With r²SCAN, we obtain for Cd_Au in AuRu2Y3 [P4/mmm, no. 123] (sublattice concentration 1/4) a lattice constant a of 3.432 Å, a lattice constant c of 10.65 Å, a mean distance from the doped site to its 14 nearest neighbours of 3.290 Å and a change in volume per atom of 0.947 %.

Calculations on Bi_Se (site 1 of 2) in 3R-NbSe2 (sublattice concentration 1/32) with r2SCAN+D3(BJ) yield a lattice constant a of 3.444 Å, a lattice constant c of 19.39 Å, a mean distance from the doped site to its 3 nearest neighbours of 3.058 Å and a change in volume per atom of 0.451 %.

Calculations on Cl_O (next to 2 Sc) in ScLa3O6 [Amm2, no. 38] (sublattice concentration 1/18) with HSE yield a lattice constant a of 4.023 Å, a lattice constant b of 9.447 Å, a lattice constant c of 8.502 Å, a mean distance from the doped site to its 2 nearest neighbours of 2.391 Å and a change in volume per atom of 3.516 %.

Calculations on W_Mo in MoTi3Si4 [Pmmm, no. 47] (sublattice concentration 1/4) with r²SCAN yield a lattice constant a of 3.503 Å, a lattice constant b of 4.379 Å, a lattice constant c of 7.513 Å, a mean distance from the doped site to its 12 nearest neighbours of 2.753 Å and a change in volume per atom of 0.068 %.

Experimentally, NbAlO4 (C2/m) has a = 12.156, b = 3.735, c = 6.489 Å (X-ray powder diffraction, on the paper's own axes). With HSE, we obtain for monoclinic NbAlO4 a lattice constant a of 12.11 Å, a lattice constant b of 3.761 Å, a lattice constant c of 6.456 Å and a β of the conventional cell of 107.7 °.

Calculations on S_C (next to 6 W) in W3Ti2C2N3 [P3m1, no. 156] (sublattice concentration 1/8) with r²SCAN yield a lattice constant a of 2.922 Å, a lattice constant c of 14.12 Å, a mean distance from the doped site to its 6 nearest neighbours of 2.294 Å and a change in volume per atom of 2.003 %.

Calculations on Mg3Zn3S4Se2 [Cm] with r²SCAN yield a lattice constant a of 14.68 Å, a lattice constant b of 3.971 Å, a lattice constant c of 9.455 Å and a β of the conventional cell of 105.0 °.

Calculations on AsP3 [R3m, no. 160] with rVV10 yield a lattice constant a of 3.453 Å and a lattice constant c of 25.57 Å.